Simulation summary

- O4TiV (Pmmm, no. 47), -1% biaxial strain parallel to (001): CHGNet 0.3.0 (machine-learned potential) average volume per atom 10.4 Å³/atom
- K5Cl4I (R-3m): GGA-PBEsol formation energy per atom -1.90 eV per atom
- Mo6W (Fmmm, no. 69), -1% biaxial strain parallel to (010): GGA-PBEsol theoretical electronic band gap 0.00 eV
- ordered Sc0.5In0.5N (R-3m, no. 166), under uniaxial strain of -0.75% in the [0001] direction: GGA-PBE a-axis length 3.288 Å, unit-cell parameter c 15.63 Å, ρ_calc 6.393 g/cm3, mean NN distance 2.282 Å, smallest first-neighbour distance of scandium 2.262 Å, maximum distance from Sc to its first-shell neighbors 2.262 Å
- Al2C3N3Zr8 (P-3m1, no. 164): MACE-MPA-0 (machine-learned potential) average volume per atom 14.8 Å³/atom
- Ag2S6TiW (R3, no. 146), in the Ag2HfWS6 lattice: GGA-PBE CBM effective mass 0.71 m0
- Ni2NBr (P3m1): GGA-PBE theoretical electronic band gap 0.00 eV
- CdZnS2 (P-4m2), +0.5% biaxial strain in the (110) plane: GW (G₀W₀@PBE) theoretical electronic band gap 2.16 eV
- Mo2Se8TiW (P-6m2, no. 187): GFN1-xTB (tight binding) D(E) averaged from about 0.4 eV below to about 0.4 eV above E_F 0.398 states/eV per atom
- Ni3Rb2S4 (Fmmm, no. 69), under uniaxial strain of -1.5% in the [010] direction: HSE06 theoretical electronic band gap 2.25 eV
- Cu2PbSe4Ti (I-4, no. 82): PET-OMat-S+D3(BJ) (machine-learned potential) (remark: without LO-TO splitting) top zone-centre optical mode 313 cm⁻¹
- BiInN4Sc2 (P4/mmm, no. 123), +1% biaxial strain parallel to (001): LDA D(E) averaged from about 0.2 eV below to about 0.2 eV above E_F 0.120 states/eV per atom
- ordered W0.5Mo0.5Se2 (P-6m2, no. 187), +0.75% biaxial strain parallel to (0001): GLLB-SC theoretical electronic band gap 1.22 eV [experiment: W0.5Mo0.5Se2 (monolayer, P63/mmc): optical gap = 1.65 eV (monolayer, 12 K, photoluminescence)]
- GeS2 (Ibam, no. 72), -1.2% biaxial strain parallel to (001): rVV10 orientationally averaged effective hole mass (harmonic average) 1.531 m0, energy difference ΔE with respect to the unstrained lattice 0.814 meV/atom, avg. in-plane stress (+ = tension) -0.428 GPa
- Au3Be3CdMn (R3, no. 146): GGA-PBEsol formation energy per atom 0.01 eV per atom
- BeS4Zn3 (P3m1, no. 156): HSE06@PBE theoretical electronic band gap 3.89 eV
- ordered Ge0.25Si0.75O2 (C2, no. 5), -1.2% biaxial strain parallel to (001): SCAN average volume per atom 13.8 Å³/atom
- KLiN2Sn (P-4m2, no. 115), -0.5% biaxial strain parallel to (100): GGA-PBEsol unit-cell parameter c 6.187 Å, ρ_calc 3.795 g/cm3, mean NN distance 2.236 Å, smallest first-neighbour distance of lithium 2.098 Å, maximum distance from Li to its first-shell neighbors 2.105 Å, strain along the (100) plane normal 0.244 %
- Sc2InN3 (Immm), -3% uniaxial strain along [010]: GGA-PBEsol orientationally averaged effective hole mass (harmonic average) 0.456 m0
- Al3In2N6Y (Cm, no. 8), -0.5% biaxial strain parallel to (001): GGA-PBEsol a-axis length 12.28 Å, unit-cell edge length b 3.327 Å, unit-cell parameter c 7.871 Å, ρ_calc 5.140 g/cm3, mean NN distance 1.958 Å, smallest first-neighbour distance of yttrium 2.158 Å
- Hf2O6PbSr (I-42m, no. 121): MACE-MPA-0 (machine-learned potential) formation energy per atom -3.14 eV per atom
- AlGaInP3 (Imm2, no. 44): PET-OMAD-S (machine-learned potential) Hill-averaged shear modulus G_H 36.39 GPa, Hill-averaged Young's modulus 93.88 GPa, Poisson's ratio (Voigt–Reuss–Hill average) 0.290, Vickers hardness H_V from an empirical formula 5.494 GPa, v_L (polycrystal) 5.655 km s⁻¹, transverse wave speed c_T in a polycrystalline solid 3.075 km s⁻¹
- AgCrO2 (P2/m, no. 10): GGA-PBEsol largest atomic spin magnetic moment 2.243 μB
- Hf2Mo3N6W (P3m1, no. 156): vdW-DF2 D(E) averaged from about 0.4 eV below to about 0.4 eV above E_F 0.412 states/eV per atom
- ordered Sn0.5Ge0.125Si0.375 (Pmm2, no. 25), +2.4% biaxial strain parallel to (010): rSCAN average volume per atom 28.6 Å³/atom
- BaSrHfSnO6 (Pmmm), +1.6% uniaxial strain along [010]: r²SCAN mean strain normal to the load axis -0.388 %
- TaRuCN (P4/mmm), on the lattice of TaNbCN: GGA-PBE D(E) averaged from about 0.2 eV below to about 0.2 eV above E_F 0.735 states/eV per atom, ⟨v_F⟩ 3.549 10⁵ m/s
- CO2 (P6222, no. 180): HSE06@PBE theoretical electronic band gap 8.67 eV
- MgZn3O4 (P3m1): GGA-PBE lowest zone-center optical phonon frequency (negative if imaginary) 73.20 cm⁻¹
- LiNaO6V2 (C2/c, no. 15), +2% biaxial strain parallel to (001): GGA-PBEsol a-axis length 10.21 Å, unit-cell edge length b 10.24 Å, unit-cell parameter c 5.752 Å, ρ_calc 2.722 g/cm3, mean NN distance 1.781 Å, smallest first-neighbour distance of vanadium 1.651 Å [experiment: LiNaO6V2 (C2/c): a = 10.184, b = 9.067, c = 5.832 Å (X-ray diffraction, on the paper's own axes)]
- CN2Nb2W (Ima2, no. 46): vdW-DF-cx (remark: doubtful: it includes the strain energy of another functional's geometry) total energy with respect to the Amm2-ordered phase 5.223 meV/atom
- BaHf2O6Sr (P4/mmm, no. 123): HSE06@PBE theoretical minimum direct band gap 5.679 eV